DFT-r2SCAN predicts that Cr₅Al (C2/m) has a cell length a of 9.037 Å, a lattice parameter b of 2.855 Å, a unit cell dimension c of 5.780 Å, a mass density of 6.746 g cm⁻³, a mean nearest-neighbor separation of 2.428 Å and an angle β between the conventional lattice vectors a and c of 108.7 degrees.
DFT-PBEsol predicts that FePdPt2Ni4 (P-4m2) has a cell length a of 3.654 Å, a unit cell dimension c of 14.76 Å, a mass density of 13.26 g cm⁻³, a mean nearest-neighbor separation of 2.557 Å, a min. Ni–1NN distance of 2.532 Å and a distance from nickel to the furthest atom in its first coordination sphere of 2.676 Å.
DFT-HSE06 gives CdSnZn2Te4 (I-4) (+1.5% biaxial strain in the (001) plane) a cell length a of 6.678 Å, a unit cell dimension c of 12.41 Å, a mass density of 5.234 g cm⁻³, a mean nearest-neighbor separation of 2.752 Å, a min. Cd–1NN distance of 2.883 Å and a distance from cadmium to the furthest atom in its first coordination sphere of 2.883 Å.
DFT-r2SCAN gives Ru5CoNi2 (I4/mmm) (at 8 GPa) a cell length a of 5.187 Å, a unit cell dimension c of 7.281 Å, a mass density of 11.56 g cm⁻³, a mean nearest-neighbor separation of 2.584 Å, a min. Ni–1NN distance of 2.584 Å and a distance from nickel to the furthest atom in its first coordination sphere of 2.593 Å.
DFT-PBEsol gives RuWMoO8 (Cm) (+0.75% biaxial strain in the (100) plane) a cell length a of 20.12 Å, a lattice parameter b of 3.854 Å, a unit cell dimension c of 3.778 Å, a mass density of 5.769 g cm⁻³, a mean nearest-neighbor separation of 1.856 Å and a min. W–1NN distance of 1.771 Å.
HSE06+D3 predicts that C₆H₁₀Cl₄N₄Sn (P1̄) has a cell length a of 7.169 Å, a lattice parameter b of 7.429 Å, a unit cell dimension c of 7.478 Å, a mass density of 1.882 g cm⁻³, a mean nearest-neighbor separation of 1.286 Å and a min. H–1NN distance of 1.038 Å.
DFT-r2SCAN gives SrRu₂O₆ (P6₃/mcm) a cell length a of 5.247 Å, a unit cell dimension c of 10.37 Å, a mass density of 5.182 g cm⁻³ and a mean nearest-neighbor separation of 1.999 Å.
Experimentally, C7H3ClN2O2 (P-1) has a = 7.226, b = 7.761, c = 7.797 Å (single crystal, 294 K, single-crystal X-ray diffraction, on the paper's own axes). HSE06+D3 predicts that C7H3ClN2O2 (P-1) has a cell length a of 7.163 Å, a lattice parameter b of 7.724 Å, a unit cell dimension c of 7.717 Å, a mass density of 1.595 g cm⁻³, a mean nearest-neighbor separation of 1.222 Å and a min. H–1NN distance of 1.080 Å.
DFT-r2SCAN gives TiWO5 (Amm2) (-2% biaxial strain in the (010) plane) a cell length a of 3.687 Å, a lattice parameter b of 3.844 Å, a unit cell dimension c of 12.47 Å, a mass density of 5.859 g cm⁻³, a mean nearest-neighbor separation of 1.868 Å and a min. Ti–1NN distance of 1.846 Å.
DFT-r2SCAN gives Ga₂Al₄N₃As₃ (Cm) a cell length a of 18.63 Å, a lattice parameter b of 3.534 Å, a unit cell dimension c of 6.167 Å, a mass density of 4.446 g cm⁻³, a mean nearest-neighbor separation of 2.063 Å and an angle β between the conventional lattice vectors a and c of 109.0 degrees.
Experimentally, SrMnGe (P4/nmm) has a = 4.4, c = 7.52 Å (diffraction). DFT-PBEsol predicts that SrMnGe (P4/nmm) has a cell length a of 3.975 Å, a unit cell dimension c of 9.015 Å, a mass density of 5.016 g cm⁻³ and a mean nearest-neighbor separation of 2.664 Å.
r2SCAN+D3(BJ) predicts that C₁₆H₁₀ZnN₄S₄ (C2) (under biaxial strain of -1% in the (010) plane) has a cell length a of 22.32 Å, a lattice parameter b of 5.038 Å, a unit cell dimension c of 7.851 Å, a mass density of 1.805 g cm⁻³, a mean nearest-neighbor separation of 1.254 Å and a min. H–1NN distance of 1.081 Å.
rVV10 gives BiSe2 (P-1) (at 1 GPa) a cell length a of 4.131 Å, a lattice parameter b of 5.852 Å, a unit cell dimension c of 7.956 Å, a mass density of 6.908 g cm⁻³, a mean nearest-neighbor separation of 2.649 Å and a min. Bi–1NN distance of 2.754 Å.
DFT-r2SCAN predicts that Si₇GeSn₆ (Imm2) (P = 4 GPa) has a cell length a of 4.105 Å, a lattice parameter b of 4.132 Å, a unit cell dimension c of 40.97 Å, a mass density of 4.690 g cm⁻³, a mean nearest-neighbor separation of 2.491 Å and a min. Ge–1NN distance of 2.570 Å.
DFT-r2SCAN gives CdHgSSe (P3m1) (under biaxial strain of -1.6% in the (0001) plane) a cell length a of 4.201 Å, a unit cell dimension c of 7.079 Å, a mass density of 6.508 g cm⁻³, a mean nearest-neighbor separation of 2.577 Å, a min. S–1NN distance of 2.552 Å and a distance from sulfur to the furthest atom in its first coordination sphere of 2.556 Å.
DFT-r2SCAN gives HMnOI (Pmc21) (-3% biaxial strain in the (010) plane) a cell length a of 3.653 Å, a lattice parameter b of 6.667 Å, a unit cell dimension c of 10.71 Å, a mass density of 5.064 g cm⁻³, a mean nearest-neighbor separation of 1.736 Å and a min. I–1NN distance of 2.773 Å.